Calculated properties

We ran r2SCAN on tetragonal CuAgF3 in #140 and found that its maximum magnetic moment on an individual atom is 0.77 μ_B, its magnetisation μ0M is 0.19 T, its absolute value of the spin polarization at EF is 100 % and its energy gain of the FM state over the most stable alternative spin configuration is 29 meV per magnetic atom. We ran r2SCAN on Li5Mn2CuP4 in I-4 and found that its maximum magnetic moment on an individual atom is 3.84 μ_B, its magnetisation μ0M is 0.50 T, its absolute value of the spin polarization at EF is 100 % and its energy gain of the FM state over the most stable alternative spin configuration is 81.9 meV per magnetic atom. We ran r2SCAN on tetragonal Tl8CoO in #129 and found that its maximum magnetic moment on an individual atom is 2.37 μ_B, its magnetisation μ0M is 0.00 T, its absolute value of the spin polarization at EF is 0.0 % and its energy gain of the FM state over the most stable alternative spin configuration is -102 meV per magnetic atom. We ran r2SCAN on monoclinic MgGdBC2 in #12 and found that its maximum magnetic moment on an individual atom is 6.90 μ_B, its magnetisation μ0M is 1.16 T and its energy gain of the FM state over the most stable alternative spin configuration is 0.0 meV per magnetic atom. We ran r²SCAN+U on monoclinic MnCuAgLiO4 in #6 (remark: the magnetic order is undecided) and found that its maximum magnetic moment on an individual atom is 2.64 μ_B, its magnetisation μ0M is 0.27 T and its energy gain of the FM state over the most stable alternative spin configuration is -51 meV per magnetic atom. When orthorhombic Fe2NiO4 in #51 is calculated with r²SCAN+U, the maximum magnetic moment on an individual atom is 3.92 μ_B, the magnetisation μ0M is 0.00 T and the energy gain of the FM state over the most stable alternative spin configuration is -173.3 meV per magnetic atom. When Fe2NiO4 (inverse spinel, Fd-3m) is measured, the ordered moment is 4.86 μB (for Fe, tetrahedral A site, neutron diffraction). When Fe2NiO4 (spinel, Fd-3m) is measured, the saturation magnetisation is 0.341 T (300 K). We ran r2SCAN on hexagonal VKF3 in #194 and found that its maximum magnetic moment on an individual atom is 2.13 μ_B, its magnetisation μ0M is 0.00 T and its energy gain of the FM state over the most stable alternative spin configuration is -180 meV per magnetic atom. We ran r2SCAN on hexagonal CrBe2N3 in #194 (remark: the magnetic order is undecided) and found that its maximum magnetic moment on an individual atom is 0.95 μ_B, its magnetisation μ0M is 0.23 T, its absolute value of the spin polarization at EF is 44 % and its energy gain of the FM state over the most stable alternative spin configuration is 1 meV per magnetic atom. When monoclinic VOF in #14 is calculated with PBE, the maximum magnetic moment on an individual atom is 1.63 μ_B, the magnetisation μ0M is 0.71 T, the absolute value of the spin polarization at EF is 100 % and the energy gain of the FM state over the most stable alternative spin configuration is 12 meV per magnetic atom. We ran PBE on monoclinic Cr3Te4 and found that its maximum magnetic moment on an individual atom is 3.38 μ_B, its magnetisation μ0M is 0.67 T, its absolute value of the spin polarization at EF is 96 % and its energy gain of the FM state over the most stable alternative spin configuration is 28 meV per magnetic atom. As measured, it has an ordered moment of 2.68 μB (monoclinic, single crystal, for Cr, 3 K, field-dependent magnetization M(H)) and a saturation moment per atom of 0.986 μB (monoclinic). When orthorhombic MnF4 in #64 is calculated with r²SCAN+U, the maximum magnetic moment on an individual atom is 2.35 μ_B, the magnetisation μ0M is 0.00 T and the energy gain of the FM state over the most stable alternative spin configuration is -10 meV per magnetic atom. When orthorhombic CoTiB in #51 is calculated with r2SCAN, the maximum magnetic moment on an individual atom is 1.10 μ_B, the magnetisation μ0M is 0.00 T and the absolute value of the spin polarization at EF is 0.0 %. When rhombohedral TiMn3O6 in #146 is calculated with r²SCAN+rVV10, the maximum magnetic moment on an individual atom is 3.97 μ_B, the magnetisation μ0M is 0.00 T and the energy gain of the FM state over the most stable alternative spin configuration is -66.8 meV per magnetic atom. When cubic EuNaCs2F6 in #225 is calculated with r2SCAN, the maximum magnetic moment on an individual atom is 5.87 μ_B, the magnetisation μ0M is 0.37 T and the energy gain of the FM state over the most stable alternative spin configuration is 0.0 meV per magnetic atom. When trigonal Mn2CoTlO6 in #162 is calculated with r2SCAN, the maximum magnetic moment on an individual atom is 2.52 μ_B, the magnetisation μ0M is 0.00 T and the energy gain of the FM state over the most stable alternative spin configuration is -14 meV per magnetic atom. When rhombohedral CrScO3 in #161 is calculated with r²SCAN+U, the maximum magnetic moment on an individual atom is 2.38 μ_B, the magnetisation μ0M is 0.00 T and the energy gain of the FM state over the most stable alternative spin configuration is -3 meV per magnetic atom. As measured, CrScO3 (Pnma) has an ordered moment of 2.7 μB (for Cr, 1.5 K, neutron powder diffraction). We ran r2SCAN on NiAs-type FeN in P63/mmc and found that its maximum magnetic moment on an individual atom is 2.89 μ_B, its magnetisation μ0M is 0.00 T, its absolute value of the spin polarization at EF is 0.0 % and its energy gain of the FM state over the most stable alternative spin configuration is -18 meV per magnetic atom. When monoclinic Co2OF3 in #4 is calculated with r²SCAN+U, the maximum magnetic moment on an individual atom is 2.81 μ_B, the magnetisation μ0M is 0.00 T and the energy gain of the FM state over the most stable alternative spin configuration is -118 meV per magnetic atom. When monoclinic Ag2K2F9 in #8 is calculated with r2SCAN (remark: the magnetic order is undecided), the maximum magnetic moment on an individual atom is 0.48 μ_B, the magnetisation μ0M is 0.06 T and the energy gain of the FM state over the most stable alternative spin configuration is 0.0 meV per magnetic atom. We ran r2SCAN on orthorhombic Fe2YAsN in #63 and found that its maximum magnetic moment on an individual atom is 2.39 μ_B, its magnetisation μ0M is 0.00 T, its absolute value of the spin polarization at EF is 0.0 % and its energy gain of the FM state over the most stable alternative spin configuration is -127.2 meV per magnetic atom. We ran HSE06 on NdFeO3 in Pnma (remark: 4f moments left out) and found that its maximum magnetic moment on an individual atom is 3.98 μ_B, its magnetisation μ0M is 0.00 T and its energy gain of the FM state over the most stable alternative spin configuration is -206 meV per magnetic atom. As measured, it has an ordered moment of 4.57 μB (for Fe, 43 K) and a saturation magnetisation of 0.00616 T (orthoferrite, weak net moment of canted antiferromagnet). When rhombohedral Fe2AcLaO6 in #148 is calculated with r²SCAN+U, the maximum magnetic moment on an individual atom is 3.92 μ_B, the magnetisation μ0M is 0.00 T and the energy gain of the FM state over the most stable alternative spin configuration is -261 meV per magnetic atom. When Fe6Ni2C in Fm-3m is calculated with r2SCAN, the maximum magnetic moment on an individual atom is 2.50 μ_B, the magnetisation μ0M is 1.98 T, the absolute value of the spin polarization at EF is 54 % and the energy gain of the FM state over the most stable alternative spin configuration is 126 meV per magnetic atom. When Fe3Co3Si2 in P-4m2 is calculated with r²SCAN+rVV10, the maximum magnetic moment on an individual atom is 2.92 μ_B, the magnetisation μ0M is 1.49 T, the absolute value of the spin polarization at EF is 89 % and the energy gain of the FM state over the most stable alternative spin configuration is 242 meV per magnetic atom. As measured, Fe1.5Co1.5Si (alloy, Fm-3m) has a saturation moment per atom of 1.405 μB (1.8 K, SQUID magnetometry). When orthorhombic CrO2 in #60 is calculated with r²SCAN+U, the maximum magnetic moment on an individual atom is 1.97 μ_B, the magnetisation μ0M is 0.83 T, the absolute value of the spin polarization at EF is 100 % and the energy gain of the FM state over the most stable alternative spin configuration is 73 meV per magnetic atom. In experiments on CrO2 (P42/mnm), the saturation magnetisation is 0.62 T (293 K). When cubic PdNiK2F6 in #225 is calculated with r²SCAN+U, the maximum magnetic moment on an individual atom is 1.68 μ_B and the magnetisation μ0M is 0.00 T. We ran PBEsol on Cr2TaNbO8 in Imm2 and found that its maximum magnetic moment on an individual atom is 2.24 μ_B, its magnetisation μ0M is 0.00 T and its energy gain of the FM state over the most stable alternative spin configuration is -12 meV per magnetic atom. When cubic PtNi4Hf in #216 is calculated with r2SCAN, the maximum magnetic moment on an individual atom is 0.36 μ_B, the magnetisation μ0M is 0.20 T, the absolute value of the spin polarization at EF is 44 % and the energy gain of the FM state over the most stable alternative spin configuration is 8 meV per magnetic atom. We ran r²SCAN+U on CsNiFeF6 in Imma and found that its maximum magnetic moment on an individual atom is 4.07 μ_B, its magnetisation μ0M is 0.25 T and its energy gain of the FM state over the most stable alternative spin configuration is -43 meV per magnetic atom. We ran r2SCAN on hexagonal Al3Ti5N in #193 and found that its maximum magnetic moment on an individual atom is 0.43 μ_B, its magnetisation μ0M is 0.00 T, its absolute value of the spin polarization at EF is 0.0 % and its energy gain of the FM state over the most stable alternative spin configuration is -6 meV per magnetic atom. We ran r2SCAN on tetragonal FeLiS2 in #122 and found that its maximum magnetic moment on an individual atom is 3.44 μ_B, its magnetisation μ0M is 0.00 T and its energy gain of the FM state over the most stable alternative spin configuration is -489.8 meV per magnetic atom. We ran r2SCAN on tetragonal ScYGe in #139 and found that its maximum magnetic moment on an individual atom is 0.25 μ_B, its magnetisation μ0M is 0.14 T, its absolute value of the spin polarization at EF is 53 % and its energy gain of the FM state over the most stable alternative spin configuration is 26 meV per magnetic atom.